1. CuZnO2 (P3m1): SevenNet-l3i5 (machine-learned potential) (remark: without LO-TO splitting) highest Γ-point phonon frequency 413 cm-1
2. ScZr4In (Cmmm): DFT (PBEsol) (remark: without LO-TO splitting) highest Γ-point phonon frequency 198 cm-1
3. RbMgAuTe$_2$ (I$\bar{4}$m2): DFT (r2SCAN) (remark: without LO-TO splitting) highest Γ-point phonon frequency 252 cm-1
4. Hf$_4$Ni$_3$ (P6/mmm): MACE-MPA-0 (machine-learned potential) (remark: without LO-TO splitting) highest Γ-point phonon frequency 210 cm-1
5. RbKHgTe (F$\bar{4}$3m): DFT (LDA) (remark: without LO-TO splitting) highest Γ-point phonon frequency 110 cm-1
6. NbRu$_4$Al$_3$ (Cmmm): PET-MAD-S 1.6 (machine-learned potential) (remark: without LO-TO splitting) highest Γ-point phonon frequency 367 cm-1
7. Cu5RuAl6 (Cmmm): hybrid DFT (HSE06) (remark: without LO-TO splitting) highest Γ-point phonon frequency 367 cm-1
8. RbUO$_3$Cl (P2$_1$/m): DFT (r2SCAN) (remark: without LO-TO splitting) highest Γ-point phonon frequency 840 cm-1
9. BeK2SiTeSe3 (P1): PET-MAD-S 1.6 (machine-learned potential) (remark: without LO-TO splitting) highest Γ-point phonon frequency 481 cm-1
10. W$_3$GaC$_2$ (P6$_3$/mmc): DFT (PBEsol) (remark: without LO-TO splitting) highest Γ-point phonon frequency 663 cm-1
11. YRhC (P42/mmc): DFT (PBEsol) (remark: without LO-TO splitting) highest Γ-point phonon frequency 793 cm-1
12. stishovite (SiO$_2$): DFT (PBEsol) (remark: without LO-TO splitting) highest Γ-point phonon frequency 926 cm-1; vs experiment: highest zone-centre phonon 966.2 cm⁻¹ (Raman)
13. MoCo5Pt6 (Immm): SevenNet-l3i5 (machine-learned potential) (remark: without LO-TO splitting) highest Γ-point phonon frequency 247 cm-1
14. TaNbMo2 (Pmmm), -2% biaxial strain in the (010) plane: MACE-MPA-0 (machine-learned potential) (remark: without LO-TO splitting) highest Γ-point phonon frequency 244 cm-1
15. Hg$_3$SnSeTe$_3$ (R3m): MACE-MPA-0 (machine-learned potential) (remark: without LO-TO splitting) highest Γ-point phonon frequency 120 cm-1
16. Ge$_2$ZnS$_2$Te (P$\bar{3}$m1): MACE-MPA-0 (machine-learned potential) (remark: without LO-TO splitting) highest Γ-point phonon frequency 228 cm-1
17. Ni2S3 (R-3): DFT (PBEsol) (remark: without LO-TO splitting) highest Γ-point phonon frequency 366 cm-1
18. KCrS2O8 (P-3): DFT (PBEsol) (remark: without LO-TO splitting) highest Γ-point phonon frequency 1221 cm-1
19. KTlBr$_2$ (R$\bar{3}$m): N12 (remark: without LO-TO splitting) highest Γ-point phonon frequency 116 cm-1
20. SrAlGeH (P3m1), biaxially strained by +2% in the (10$\bar{1}$0) plane: DFT (PBEsol) (remark: without LO-TO splitting) highest Γ-point phonon frequency 1204 cm-1; vs experiment: unstrained SrAlGeH (P3m1): highest zone-centre phonon 1220 cm⁻¹ (powder, FT-IR absorption in a KBr pellet)
21. BaLa$_2$CuS$_5$ (I4/mcm): PET-OMat-S (machine-learned potential) (remark: without LO-TO splitting) highest Γ-point phonon frequency 330 cm-1
22. CsRb3P2I10 (Pmm2): DFT (PBEsol) (remark: without LO-TO splitting) highest Γ-point phonon frequency 327 cm-1
23. C10H4F3NO2S (P21/c), at 8 GPa: rVV10 (remark: without LO-TO splitting) highest Γ-point phonon frequency 3299 cm-1
24. Ni$_4$In$_3$ (I4/mmm): MACE-MPA-0 (machine-learned potential) (remark: doubtful: it relaxed to a cell whose proportions differ from the given one's by over 8%; without LO-TO splitting) highest Γ-point phonon frequency 176 cm-1
25. Ge$_4$SnS$_2$Se$_3$ (R$\bar{3}$m): PET-OMat-S (machine-learned potential) (remark: without LO-TO splitting) highest Γ-point phonon frequency 227 cm-1
26. VMnCoNi (Pmmm): MACE-MPA-0 (machine-learned potential) (remark: without LO-TO splitting) highest Γ-point phonon frequency 277 cm-1
27. RhAgCuAl5 (P3m1): MACE-MPA-0 (machine-learned potential) (remark: without LO-TO splitting) highest Γ-point phonon frequency 318 cm-1
28. C$_4$H$_6$N$_6$S$_3$ (C2/c): rVV10 (remark: without LO-TO splitting) highest Γ-point phonon frequency 3431 cm-1
29. BaCo$_3$O$_4$ (Cmmm): PET-OMat-S (machine-learned potential) (remark: without LO-TO splitting) highest Γ-point phonon frequency 704 cm-1
30. NbSbTe (P4/nmm): PET-OMat-S (machine-learned potential) (remark: without LO-TO splitting) highest Γ-point phonon frequency 213 cm-1
31. C$_{10}$H$_{16}$N$_2$O$_3$Te$_4$ (C2/c): r2SCAN+D3(BJ) (remark: without LO-TO splitting) highest Γ-point phonon frequency 3298 cm-1
32. Ta$_5$RuGe$_2$ (P$\bar{4}$m2): DFT (PBEsol) (remark: without LO-TO splitting) highest Γ-point phonon frequency 261 cm-1